MACE-MPA-0 (machine-learned potential) run on ThPt2 (space group Fd-3m) finished: cell volume per atom = 20 Å^3/atom
r2SCAN run on Si4GeSn3 (space group Cmm2) finished: cell volume per atom = 25 Å^3/atom
rigid-ion Morse (force field) run on MgNiO2 (space group C2/m), -0.75% biaxial strain in the (001) plane finished: cell volume per atom = 9 Å^3/atom
MACE-MPA-0 (machine-learned potential) run on Na4CuPdF8 (space group P-1) finished: cell volume per atom = 14 Å^3/atom
r2SCAN run on ZrNbF6 (space group Fm-3m) finished: cell volume per atom = 18 Å^3/atom
WC run on Mg2HgSeTe2 (space group P3m1) finished: cell volume per atom = 32 Å^3/atom
MACE-MPA-0 (machine-learned potential) run on YAg2 (space group P6/mmm) finished: cell volume per atom = 23 Å^3/atom
PBE run on WC (space group P63mc) finished: cell volume per atom = 13 Å^3/atom [experiment: WC (P-6m2): volume = 10.38 Å³/atom (300 K, diffraction)]
PBE run on Zn4S3Se (space group P3m1), -1% biaxial strain in the (0001) plane finished: cell volume per atom = 21 Å^3/atom
PBEsol run on rutile-type nickel fluoride (remark: doubtful) finished: cell volume per atom = 11 Å^3/atom [experiment: volume = 11.11 Å³/atom (diffraction)]
PBEsol run on indium monoselenide (space group I4/mcm), -1% uniaxial strain along [001] finished: cell volume per atom = 26 Å^3/atom
EAM (force field) run on tungsten, +0.75% biaxial strain in the (110) plane finished: cell volume per atom = 16 Å^3/atom [experiment: unstrained W (Im-3m): volume = 15.85 Å³/atom (298 K, diffraction)]
PBE run on vacancy-ordered double perovskite cesium hexachlorostannate finished: cell volume per atom = 34 Å^3/atom [experiment: volume = 30.77 Å³/atom (diffraction)]
MACE-MPA-0 (machine-learned potential) run on RuNiSi4 (space group R-3m) finished: cell volume per atom = 14 Å^3/atom
PET-OMat-S (machine-learned potential) run on CdHgSTe (space group R3m) finished: cell volume per atom = 32 Å^3/atom
PET-OMAD-S (machine-learned potential) run on ZrMoN2 (space group P-6m2) finished: cell volume per atom = 11 Å^3/atom